First-principles data

Crystal; Symmetry; expt.; Functional; Result
TlHSeO4; P21/m; -; r2SCAN; "principal EFG component V_zz at the Tl site -4.43 ×10²¹ V/m²; asymmetry parameter of the electric field gradient at Tl 0.42; principal EFG component V_zz at the H site 0.45 ×10²¹ V/m²; asymmetry parameter of the electric field gradient at H 0.97; magnitude of e²qQ/h at the H site 0.031 MHz; H NQR frequency ν_NQR (highest line) 0.031 MHz"
Fe3Rh; P4/mmm; -; r2SCAN; "principal EFG component V_zz at the Rh site 0.32 ×10²¹ V/m²; asymmetry parameter of the electric field gradient at Rh 0.00"
Y2CoRhB2N2; P-4m2; -; r2SCAN; "principal EFG component V_zz at the Y site -7.06 ×10²¹ V/m²; asymmetry parameter of the electric field gradient at Y 0.06; principal EFG component V_zz at the Co site 4.96 ×10²¹ V/m²; asymmetry parameter of the electric field gradient at Co 0.00; magnitude of e²qQ/h at the Co site 50.3 MHz; Co NQR frequency ν_NQR (highest line) 10.8 MHz"
MnCuZn4; P4/mmm; -; r2SCAN; "principal EFG component V_zz at the Mn site 0.44 ×10²¹ V/m²; asymmetry parameter of the electric field gradient at Mn 0.00; magnitude of e²qQ/h at the Mn site 3.54 MHz; Mn NQR frequency ν_NQR (highest line) 1.06 MHz; principal EFG component V_zz at the Cu site 1.66 ×10²¹ V/m²; asymmetry parameter of the electric field gradient at Cu 0.00"
Na2MgPt2O6; C2/m; -; r2SCAN; "principal EFG component V_zz at the Na site -0.68 ×10²¹ V/m²; asymmetry parameter of the electric field gradient at Na 0.45; magnitude of e²qQ/h at the Na site 1.71 MHz; Na NQR frequency ν_NQR (highest line) 0.883 MHz; principal EFG component V_zz at the Mg site 1.37 ×10²¹ V/m²; asymmetry parameter of the electric field gradient at Mg 0.67"
Y3Zn2In3; Cmcm; -; r2SCAN; "principal EFG component V_zz at the Zn site 2.69 ×10²¹ V/m²; asymmetry parameter of the electric field gradient at Zn 0.11; magnitude of e²qQ/h at the Zn site 7.93 MHz; Zn NQR frequency ν_NQR (highest line) 2.37 MHz"
tetragonal SrWO4; -; quadrupole coupling 22.4 MHz (for Sr, for ⁸⁷Sr, by nuclear magnetic resonance, on a powder); r2SCAN; "principal EFG component V_zz at the Sr site -3.05 ×10²¹ V/m²; asymmetry parameter of the electric field gradient at Sr 0.00; magnitude of e²qQ/h at the Sr site 22.5 MHz; Sr NQR frequency ν_NQR (highest line) 3.75 MHz; principal EFG component V_zz at the W site 12.4 ×10²¹ V/m²; asymmetry parameter of the electric field gradient at W 0.00"
Mg8In2Ga3; Cmmm; -; r2SCAN; "principal EFG component V_zz at the In site 2.37 ×10²¹ V/m²; asymmetry parameter of the electric field gradient at In 0.06; magnitude of e²qQ/h at the In site 44.2 MHz; In NQR frequency ν_NQR (highest line) 7.36 MHz"
GeV2O6; P-1; -; r2SCAN+U; "principal EFG component V_zz at the Ge site -3.59 ×10²¹ V/m²; asymmetry parameter of the electric field gradient at Ge 0.58; magnitude of e²qQ/h at the Ge site 17.0 MHz; Ge NQR frequency ν_NQR (highest line) 2.76 MHz; principal EFG component V_zz at the V site 3.65 ×10²¹ V/m²; asymmetry parameter of the electric field gradient at V 0.26"
Ca2AgSi3; Fmmm; -; r2SCAN; "principal EFG component V_zz at the Ag site 14.7 ×10²¹ V/m²; asymmetry parameter of the electric field gradient at Ag 0.05"
NiPu2ZrS5; Cmc2_1; -; r2SCAN; "principal EFG component V_zz at the Ni site 2.68 ×10²¹ V/m²; asymmetry parameter of the electric field gradient at Ni 0.36; magnitude of e²qQ/h at the Ni site 10.5 MHz; Ni NQR frequency ν_NQR (highest line) 5.36 MHz; principal EFG component V_zz at the Zr site -4.03 ×10²¹ V/m²; asymmetry parameter of the electric field gradient at Zr 0.79"
C14H8Cl4N2OS; P-1; -; r2SCAN+rVV10; "principal EFG component V_zz at the O site -15.3 ×10²¹ V/m²; asymmetry parameter of the electric field gradient at O 0.02; magnitude of e²qQ/h at the O site 9.47 MHz; O NQR frequency ν_NQR (highest line) 2.84 MHz; principal EFG component V_zz at the S site 20.3 ×10²¹ V/m²; asymmetry parameter of the electric field gradient at S 0.79"
Sc4Rh5Cu; P4/mmm; -; r2SCAN; "principal EFG component V_zz at the Cu site 3.67 ×10²¹ V/m²; asymmetry parameter of the electric field gradient at Cu 0.00; magnitude of e²qQ/h at the Cu site 19.5 MHz; Cu NQR frequency ν_NQR (highest line) 9.77 MHz"
RbAcSiSe4; P2_1/m; -; r2SCAN+rVV10; "principal EFG component V_zz at the Si site -1.04 ×10²¹ V/m²; asymmetry parameter of the electric field gradient at Si 0.93"
jervisite (NaScSi2O6); -; -; r2SCAN; "principal EFG component V_zz at the Na site 1.38 ×10²¹ V/m²; asymmetry parameter of the electric field gradient at Na 0.45; magnitude of e²qQ/h at the Na site 3.46 MHz; Na NQR frequency ν_NQR (highest line) 1.79 MHz; principal EFG component V_zz at the Sc site 1.03 ×10²¹ V/m²; asymmetry parameter of the electric field gradient at Sc 0.33"
Sr2AgIn6; P-3m1; -; r2SCAN; "principal EFG component V_zz at the Sr site 1.71 ×10²¹ V/m²; asymmetry parameter of the electric field gradient at Sr 0.00; magnitude of e²qQ/h at the Sr site 12.6 MHz; Sr NQR frequency ν_NQR (highest line) 2.10 MHz; principal EFG component V_zz at the Ag site -1.20 ×10²¹ V/m²; asymmetry parameter of the electric field gradient at Ag 0.00"